Calculated properties

Task: estimate the PBE result for tetragonal Ge2PtRh3V2 (#115).
Answer: largest local moment 1.32 Bohr magnetons, μ_0M_s 0.00 T, magnitude of the spin polarisation of the Fermi-level density of states 0.0 % and energy of the lowest non-ferromagnetic order relative to the ferromagnetic state -2.2 meV per magnetic atom

Q: What does HSE06 give for monoclinic CuKLa2Te6 (#15)?
A: The calculated VBM–CBM gap is 0.35 eV.

Q: What does HSE06 give for tetragonal Ag2CdSe4Si (#121)?
A: The calculated VBM–CBM gap is 1.40 eV.

Q: What does r²SCAN+rVV10 give for Mn5(NH3)2Se5 (Imm2)?
A: The volume per atom is 17.3 Å³/atom.

Q: What does r²SCAN give for monoclinic AgCuLa2Se4 (#4)?
A: The volume per atom is 24.7 Å³/atom.

Q: What does r²SCAN give for SrIrSi (P4/nmm)?
A: The volume per atom is 24.7 Å³/atom.

Task: estimate the r²SCAN+rVV10 result for tetragonal BiTi3 (#123).
Answer: magnetization M 0.00 μB/atom

Q: What does r²SCAN give for double perovskite Ba2MgO6W (#225)?
A: The ΔH_f is -3.02 eV atom⁻¹.

Q: What does r²SCAN give for cubic Pd7Re (#225)?
A: The magnetization M is 0.27 μB/atom.

Task: estimate the r²SCAN+rVV10 result for chalcopyrite CuGaS2 (#122).
Answer: volume per atom 18.4 Å³/atom
In the lab, it shows a volume of 18.75 Å³/atom (diffraction).

Q: What does r²SCAN+rVV10 give for tetragonal Br5FeRb2 (#107)?
A: The magnetization M is 0.00 μB/atom.

Task: estimate the r²SCAN result for monoclinic Be2N2Zn (#10).
Answer: ΔH_f -0.73 eV atom⁻¹

Task: estimate the r²SCAN result for rutile O2Ru (NSP calculation).
Answer: volume per atom 10.4 Å³/atom
Experiment gives O2Ru (P42/mnm) a volume of 10.46 Å³/atom (diffraction).

Task: estimate the r²SCAN result for calcite-type BCrO3.
Answer: largest local moment 2.45 Bohr magnetons, μ_0M_s 0.00 T and energy of the lowest non-ferromagnetic order relative to the ferromagnetic state -3 meV per magnetic atom

Q: What does r²SCAN give for In2Cr6Se5S7 (Imm2)?
A: The mass per unit volume is 4.47 g/cm³ and the E_coh is 3.85 eV atom⁻¹.

Q: What does r²SCAN give for Ge3VO8 (Cmmm)?
A: The ΔH_f is -2.02 eV atom⁻¹.